AuGaZr [F-43m], uniaxial ε_[001] = +1.5%, ε_⊥ = 0
functional: r²SCAN+rVV10
calculated electronic band gap: 0.74 eV

AsGa [P42/mnm], +3.6% isotropic strain within the (001) plane
functional: GFN1-xTB (tight binding)
remark: without LO-TO splitting
ω_max(Γ): 215 cm-1
expt.: unstrained AsGa (F-43m): highest zone-centre phonon = 267.5 cm⁻¹ (zone-centre TO phonon)

Au2Si5Sr2Zn [Amm2], +1% [100] uniaxial strain
functional: DFT (r2SCAN)
volume: 19.8 Å3/atom

Ge7S2Se2Te3 [C2/m]
functional: DFT (PBEsol)
volume: 22.6 Å3/atom

HfMnGe [P-62m]
functional: HSE12s
magnetization M: 1.02 Bohr magnetons per atom

Li2SrTe2 [P-3m1]
functional: DFT (PBEsol)
B_0: 31 GPa

ZrSi2Ge [I4/mmm]
functional: PET-OMAD-S (machine-learned potential)
C44: 22.51 GPa
Voigt-Reuss-Hill Poisson ratio ν_VRH: 0.352
longitudinal acoustic velocity (polycrystalline average): 5.513 km s⁻¹
v_t (polycrystal): 2.632 km s⁻¹
θ_D from elastic constants: 349.1 K

Al2NP [Cm], -1% uniaxial strain along [100]
functional: DFT (r2SCAN)
energy difference ΔE with respect to the unstrained lattice: 1.108 meV/atom
axial stress under uniaxial loading (tensile positive): -2.353 GPa

F2H3Na5 [C2/m]
functional: DFT (PBEsol)
v_t (polycrystal): 3.480 km s⁻¹
θ_D from elastic constants: 484.9 K

BBaKO3 [C2/m]
functional: DFT (LDA)
remark: doubtful: it includes the strain energy of another functional's geometry
formation energy per atom: -2.75 eV/atom

LaLiO2 [R-3m]
functional: DFT (r2SCAN)
remark: without LO-TO splitting
ω_max(Γ): 782 cm-1

AlBiO6Zn2 [R3], -1% isotropic strain within the (11-20) plane
functional: PET-OMat-S (machine-learned potential)
volume: 11.2 Å3/atom

w-AsB
functional: DFT (PBEsol)
volume: 13.6 Å3/atom
expt.: AsB (F-43m): volume = 13.63 Å³/atom (diffraction)

CuInSn [F-43m]
functional: hybrid DFT (HSE06)
density of states within about 0.2 eV of the Fermi energy: 0.309 states/eV per atom
Fermi-surface average of v_F: 13.43 10⁵ m/s

AlSnTe3 [P-31m]
functional: LDA (VWN)
calculated minimum direct band gap: 0.604 eV

ZrTa2C [P63/mmc]
functional: DFT (LDA)
remark: doubtful: it includes the strain energy of another functional's geometry
formation energy per atom: -0.33 eV/atom

BrI5La2 [Amm2]
functional: SevenNet-l3i5+D3(BJ) (machine-learned potential)
volume: 36.9 Å3/atom

F6HfLiNa [P312]
functional: PET-MAD-S 1.6 (machine-learned potential)
remark: without LO-TO splitting
ω_max(Γ): 581 cm-1

Al2Co2GeSi [Imma]
functional: rev-vdW-DF2
density of states within about 0.4 eV of the Fermi energy: 0.472 states/eV per atom
spin polarization around the Fermi energy: 10.63 %
largest on-site spin moment: 0.410 μ_B

CdMg5O6 [P-6m2], same cell size and shape as Mg5ZnO6
functional: PBE0-1/3
calculated minimum direct band gap: 4.842 eV
median optical transition energy: 14.04 eV

CsI6Li4Rb [C2/m]
functional: hybrid DFT (HSE06)
remark: doubtful: it includes the strain energy of another functional's geometry
formation energy per atom: -1.51 eV/atom

Cr3Nb [Immm]
functional: TM
volume: 12.9 Å3/atom

AlTi3W2 [P4/mmm]
functional: HISS
volume: 16.0 Å3/atom

Na2MgSiSe4 [I-42m]
functional: N12
formation energy per atom: -0.85 eV/atom